At the LDA+U level, the cesium gold copper oxide Cs2AuCuO4 (Amm2) shows a theoretical direct gap Eg,dir of 1.079 eV. According to PBE, N4PbSi2 (I-42d) has a theoretical direct gap Eg,dir of 1.039 eV. According to r2SCAN+rVV10, a sheet of TaNbSe2S2I4 has a theoretical direct gap Eg,dir of 1.678 eV. At the r2SCAN+rVV10 level, LiBiO3 (lithium bismuthate) (R-3c) shows a theoretical direct gap Eg,dir of 1.073 eV. Measurements on LiBiO3 (Pccn) find an optical gap of 1.8 eV (diffuse reflectance). At the HSE06@PBE level, ordered Ge0.5Si0.5O2 (Cmmm) (biaxially strained by +2% in the (100) plane, cell otherwise fixed) shows a theoretical direct gap Eg,dir of 4.370 eV. According to r2SCAN, rhombohedral barium titanate has a theoretical direct gap Eg,dir of 3.244 eV. When BaTiO3 (P4mm) is measured, the smallest direct gap is 3.05 eV (298 K, optical absorption). At the GW (G0W0@PBEsol) level, ordered Si0.5Ge0.5 (Cm) shows a theoretical direct gap Eg,dir of 1.052 eV. According to GLLB-SC, ZnSnO3 (zinc metastannate) (Pnma) has a theoretical direct gap Eg,dir of 3.147 eV. Experiment gives ZnSnO3 (R-3) an optical gap of 3.7 eV (at an unstated temperature, by optical absorption). At the B3LYP level, La4O2S2Se3 (Amm2) (at 1 GPa) shows a theoretical direct gap Eg,dir of 2.438 eV. At the GW (G0W0@PBE) level, wurtzite lithium iodide shows a theoretical direct gap Eg,dir of 6.430 eV. As measured, LiI (P63mc) has an optical gap of 6.12 eV (film, exciton spectrum). At the HSE06@PBE level, rock-salt LiCl (Fm-3m) shows a theoretical direct gap Eg,dir of 7.881 eV. Experimentally, it has a band gap of 9.3 eV (NaCl structure). At the PBE level, Li2PbGeSe4 (I-4) shows a theoretical direct gap Eg,dir of 1.231 eV. At the HSE06@PBE level, NaMgF3 (Pm-3m) shows a theoretical direct gap Eg,dir of 8.680 eV. According to HSE06@PBE, AgAsS2 (R-3) (+2% biaxial strain in the (0001) plane) has a theoretical direct gap Eg,dir of 2.117 eV. As measured, unstrained AgAsS2 (phase not stated) has a smallest direct gap of 2.14 eV (293 K, photoconductivity spectral maximum). According to PBE0+D3(BJ)-ATM, TiSe2O6 (P21/c) has a theoretical direct gap Eg,dir of 4.794 eV. At the HSEsol level, a sheet of GeSe shows a theoretical direct gap Eg,dir of 1.243 eV. At the PBEsol level, Ba3Zr2O7 (I4/mmm) shows a theoretical direct gap Eg,dir of 3.204 eV. According to BLYP, ordered Sc0.5In0.5N (Cm) ([010] axis strained by -2.25%, remaining dimensions unchanged) has a theoretical direct gap Eg,dir of 1.311 eV. At the r2SCAN+D3(BJ) level, SrAl2ZrO6 (P4/mmm) (at 6 GPa) shows a theoretical direct gap Eg,dir of 2.796 eV. At the GW (G0W0@PBEsol) level, ScAlN2 (P3m1) (at 3 GPa) shows a theoretical direct gap Eg,dir of 4.569 eV. At the HSE06@PBE level, InGaS2 (R3m) (on the lattice of InGaSe2) shows a theoretical direct gap Eg,dir of 1.036 eV. According to LDA, H6Li2O10SSe (P1) ((010)-plane biaxial strain: -0.8%) has a theoretical direct gap Eg,dir of 3.963 eV. At the HSE06 level, ScIn3N4 (Pm) shows a theoretical direct gap Eg,dir of 1.689 eV. According to PBE, a sheet of PtSe2 has a theoretical direct gap Eg,dir of 1.509 eV.